Calculated properties

PBE+U predicts that Cr2BiLiO6 [Cmm2, no. 35] has a largest atomic spin magnetic moment of 2.140 Bohr magnetons.

GGA-PBEsol predicts that layered CoLiO2 (biaxial ε∥ = -0.5%, (11-20) plane) has a length of lattice vector c of 13.73 angstrom, a mass density of 5.187 g/cm^3, a mean NN distance of 1.944 angstrom, a distance from cobalt to the closest atom in its first coordination shell of 1.903 angstrom, a longest center-to-vertex distance in the Co coordination polyhedron of 1.907 angstrom and an out-of-plane strain normal to (11-20) of 0.265 %. When unstrained CoLiO2 (layered rhombohedral, R-3m) is measured, a = 2.816, c = 14.053 Å (hexagonal setting, powder XRD). When unstrained CoLiO2 (layered, R-3m) is measured, the density is 5.1 g/cm³ (theoretical density).

revPBE predicts that Nb2TiN3 [P4/mmm, no. 123] (using the HfNb2N3 cell parameters) has a density of states within about 0.4 eV of the Fermi energy of 0.522 states/eV per atom.

GGA-PBE gives ordered Mg0.5Cd0.5B2C2 [P2/m, no. 10] a theoretical Eg of 0.50 eV.

PET-OMat-S+D3(BJ) (machine-learned potential) gives CuLaS2 [P21/c, no. 14] a volume of 19.8 A^3/atom. As measured, CuLaS2 (P21/c) has a volume of 20.70 Å³/atom (diffraction).

PBE+D3(BJ) predicts that MoTaAs2Cl2 [Cm, no. 8] (+2.4% axial strain in the [001] direction) has a volume of 19.0 A^3/atom.

MACE-MPA-0 (machine-learned potential) predicts that anti-Ruddlesden–Popper Ca4As2O [I4/mmm, no. 139] has a volume of 23.3 A^3/atom.

GGA-PBE predicts that spinel CdLu2Se4 (biaxial ε∥ = +0.5%, (110) plane) has a conduction-band effective mass of 0.13 mₑ.

rev-vdW-DF2 gives NbWP2Br2 [P-6m2, no. 187] (biaxial ε∥ = +0.8%, (0001) plane) a volume of 19.5 A^3/atom.

GGA-PBE gives CsCl-type AuLi a K0 of 58 GPa.

SevenNet-l3i5 (machine-learned potential) predicts that PdZrTe2S2 [P2/m, no. 10] has a volume of 25.1 A^3/atom.

r²SCAN gives Pb3AsPO8 [R3m] (at 2 GPa) (remark: doubtful) a directionally averaged hole effective mass (harmonic mean) of 1.546 mₑ.